Computed values

Q: What does HSE06+D3 give for HfSn2SSe5 [P3m1] (-0.75% uniaxial strain along [1-100])?
A: The V/N is 25.8 Å^3/atom.

Task: estimate the GGA-PBEsol result for Hg3ZnS4 [P-43m] (P-42m atomic arrangement).
Answer: V/N 23.7 Å^3/atom

Task: estimate the DFT-LDA result for In2AlSb2As [P3m1].
Answer: V/N 29.7 Å^3/atom

Q: What does SevenNet-0 (machine-learned potential) give for Sr2Pd3MgBi4 [P-4m2]?
A: The V/N is 27.0 Å^3/atom.

Q: What does HSE give for K3Li2Nb5O15 [P4/mbm] ((110) in-plane biaxial strain of -1.5%)?
A: The V/N is 12.3 Å^3/atom.

Q: What does r²SCAN give for TiCu2Al [Pm-3m]?
A: The V/N is 13.6 Å^3/atom.
Experiment gives TiCu2Al (Fm-3m) a volume of 13.66 Å³/atom (diffraction).

Q: What does MACE-MPA-0 (machine-learned potential) give for Y3AlO6 [R3] (at p = 6 GPa)?
A: The V/N is 12.5 Å^3/atom.

Task: estimate the PET-OMat-S (machine-learned potential) result for MgCd2SSe2 [Imm2].
Answer: V/N 27.5 Å^3/atom

Task: estimate the SevenNet-l3i5 (machine-learned potential) result for Cs4NaLiB2P4 [Cm].
Answer: V/N 32.1 Å^3/atom

Task: estimate the PET-OMat-S+D3(BJ) (machine-learned potential) result for Al3GaBP5 [Cm] (-2% [001] uniaxial strain).
Answer: V/N 18.1 Å^3/atom

Q: What does rVV10 give for Ta2Al3Ti2 [R-3m]?
A: The V/N is 16.7 Å^3/atom.

Task: estimate the GGA-PBEsol result for Mg2SeS [P-4m2].
Answer: V/N 24.3 Å^3/atom

Q: What does r²SCAN give for ZrV2Ti3Ge2Si [Amm2]?
A: The V/N is 15.9 Å^3/atom.

Task: estimate the r²SCAN result for Ca2MgPt4Ge3 [P-4m2].
Answer: V/N 18.9 Å^3/atom

Task: estimate the rVV10 result for C18H10F3NO6S4 [P-1].
Answer: V/N 11.4 Å^3/atom
Experiment gives it a volume of 11.74 Å³/atom (300 K, diffraction).

Q: What does DFT-LDA give for Ga4PAsSb2 [Amm2] (at p = 1.5 GPa)?
A: The V/N is 23.8 Å^3/atom.

Task: estimate the r²SCAN result for Cr4Al11 [P-1] (at 8 GPa) (remark: doubtful: the cells may differ in a second way, such as a distortion that only some of them made, so their differences needn't come from the stated change).
Answer: V/N 13.5 Å^3/atom

Q: What does r²SCAN give for Ti2AlN [P63/mmc] (+0.8% uniaxial strain along [0001])?
A: The V/N is 13.2 Å^3/atom.

Task: estimate the BEEF-vdW result for LaAuInGa2 [Imm2].
Answer: V/N 23.2 Å^3/atom

Q: What does GGA-PBEsol give for BaBi2 [Fd-3m]?
A: The V/N is 35.1 Å^3/atom.

Task: estimate the GGA-PBEsol result for TaTi5Fe4Cu2 [I4/mmm].
Answer: V/N 13.2 Å^3/atom

Q: What does GGA-PBEsol give for Ta4FeCu3 [Pmmm]?
A: The V/N is 14.5 Å^3/atom.

Q: What does PET-OMAD-S (machine-learned potential) give for Sr2HgSn [P4/mmm] (P4/mmm order with 33% unlike pairs)?
A: The V/N is 30.9 Å^3/atom.

Q: What does PET-MAD-S 1.6+D3(BJ) (machine-learned potential) give for InAl5P6 [C222]?
A: The V/N is 21.0 Å^3/atom.

Q: What does SCAN+rVV10 give for Pd3In [Fm-3m]?
A: The V/N is 15.8 Å^3/atom.

Task: estimate the GGA-PBEsol result for NbV2O6 [P4_2/mnm].
Answer: V/N 10.4 Å^3/atom

Task: estimate the SCAN result for Na2ScH5 [P4/mmm].
Answer: V/N 15.8 Å^3/atom

Task: estimate the MACE-MPA-0 (machine-learned potential) result for TiRuPt2Si5 [P3m1].
Answer: V/N 16.2 Å^3/atom

Q: What does MACE-MPA-0 (machine-learned potential) give for Cd3Al2Se6 [R3]?
A: The V/N is 28.8 Å^3/atom.

Task: estimate the r²SCAN result for Co6SiGe3 [Cm].
Answer: V/N 12.2 Å^3/atom

Q: What does MACE-MPA-0 (machine-learned potential) give for RuPt8 [I4/mmm]?
A: The V/N is 15.4 Å^3/atom.

Q: What does r2SCAN+D3(BJ) give for C10Br8N2 [P21/c]?
A: The V/N is 20.8 Å^3/atom.